{"compound": "cubic Ca2CdSeO6", "space_group": "Fm-3m", "method": "GGA-PBEsol", "remark": "doubtful: the cell is unstable against strain in DFT", "elastic constant C11 [GPa]": 266.1, "elastic constant C12 [GPa]": 81.30, "elastic constant C44 [GPa]": -148.4}
{"compound": "tetragonal ZrVCu2Ge4", "space_group": "P4mm", "method": "r²SCAN", "computed band gap [eV]": 0.0}
{"compound": "ilmenite-type zinc metasilicate", "method": "GGA-PBEsol", "volume [A^3/atom]": 9, "experimental value": "ZnSiO3 (C2/c): volume 11.05 Å³/atom (diffraction)"}
{"compound": "rhombohedral CaTiH4", "space_group": "R-3m", "method": "r²SCAN", "volume [A^3/atom]": 9}
{"compound": "hexagonal SrAuAs", "space_group": "P-6m2", "method": "r²SCAN", "formation enthalpy [eV atom⁻¹]": -1.0}
{"compound": "orthorhombic Cs4Cu2PSb", "space_group": "Amm2", "method": "r²SCAN", "Debye temperature derived from elastic moduli [K]": 116.7}
{"compound": "orthorhombic InAl3Se2Te4", "space_group": "Imm2", "system": "lattice parameters set to InSb3Se2Te4 values", "method": "HSE06", "computed band gap [eV]": 0.0}
{"compound": "cubic Cs2NaSbF6", "space_group": "Fm-3m", "method": "HSE06", "computed band gap [eV]": 5.5}